crystal & symmetry & case & theory & remark & result & experimental value \\
\hline
CdPO$_{3}$ & R3, no. 146 & -1.2% uniaxial deformation along [0001] & SevenNet-l3i5 (machine-learned potential) & - & mean atomic volume 18 Å³/atom & - \\
TaVN2 & Amm2 & +1.6% biaxial strain in the (001) plane & r2SCAN meta-GGA & - & density of states within about 0.2 eV of the Fermi energy 0.072 states/eV per atom; strain energy E$_{s}$ 11.73 meV per atom; ⟨σ$_{∥}$⟩ (tension positive) 12.05 GPa & - \\
VMn$_{3}$O$_{8}$ & R-3m, no. 166 & +0.75% uniaxial deformation along [11-20] & PBE+D3(BJ) & - & strain averaged over the two transverse directions -0.168 % & - \\
In$_{2}$GaAs$_{2}$Sb & P-3m1, no. 164 & -2.4% (0001) biaxial strain & DFT (PBE) & - & mean atomic volume 24 Å³/atom & - \\
β-Bi$_{2}$Pd & - & -2.4% uniaxial deformation along [110] & PBE+D3(BJ) & - & lowest ω$_{opt}$(Γ) (< 0 if imaginary) 37.84 1/cm & - \\
CsSnBrI2 perovskite & P4/mmm & +1.5% biaxial strain in the (001) plane & r2SCAN meta-GGA & - & a 6.357 angstrom; c lattice constant 5.795 angstrom; mass density 4.150 g/cm³; mean NN distance 3.291 angstrom; d$_{min}$(I–first shell) 3.179 angstrom; longest I–neighbour distance in the first coordination sphere 3.179 angstrom & - \\
graphite (C) & P63/mmc & +0.5% biaxial strain in the (0001) plane & DFT-LDA & - & mean atomic volume 9 Å³/atom & unstrained C (P63/mmc): volume = 8.82 Å³/atom (diffraction) \\
TaNbN$_{2}$ & Imm2, no. 44 & +3% (001) biaxial strain & DFT (PBEsol) & - & a 2.972 angstrom; unit-cell edge length b 2.973 angstrom; c lattice constant 10.08 angstrom; mass density 11.26 g/cm³; mean NN distance 2.249 angstrom; d$_{min}$(Nb–first shell) 2.262 angstrom & - \\
InF & Fm-3m, no. 225 & - & r2SCAN meta-GGA & - & electron band mass 0.17 m0 & - \\
TaMoS$_{3}$Se & P3m1, no. 156 & - & r²SCAN+D3(BJ) & - & mean atomic volume 19 Å³/atom & - \\
cubic GaP & - & [110], [001] shear strain component = +1.5% & PBEsol+D3(BJ) & - & computed smallest direct gap 1.795 eV & unstrained GaP (F-43m): smallest direct gap = 2.74 eV (gap at the Γ point) \\
diamond cubic Si & Fd-3m, no. 227 & - & GW (G0W0@PBE) & - & computed bandgap 1.2 eV & band gap = 1.1 eV (diamond cubic) \\
rhombohedral GeTe & - & +0.8% (11-20) biaxial strain & HSE06@PBE & - & computed bandgap 0.6 eV & unstrained GeTe (R3m): optical gap = 0.5 eV \\
WMo3S8 & P-6m2 & - & PET-OMAD-S+D3(BJ) (machine-learned potential) & - & Voigt–Reuss–Hill shear modulus 51.94 GPa; VRH Young's modulus 128.5 GPa; elastic modulus C$_{11}$ 247.2 GPa; elastic modulus C$_{12}$ 68.05 GPa; elastic modulus C$_{13}$ 21.60 GPa; elastic modulus C$_{33}$ 101.8 GPa & - \\
MgCdGa$_{4}$O$_{8}$ & F-43m, no. 216 & +1% (001) biaxial strain & DFT (PBE) & - & strain energy E$_{s}$ 1.028 meV per atom; ⟨σ$_{∥}$⟩ (tension positive) 1.560 GPa & - \\
FeMnNi & I4mm, no. 107 & - & PET-OMat-S (machine-learned potential) & not the ground state; without LO-TO splitting & highest optical phonon frequency at Γ 247 1/cm & - \\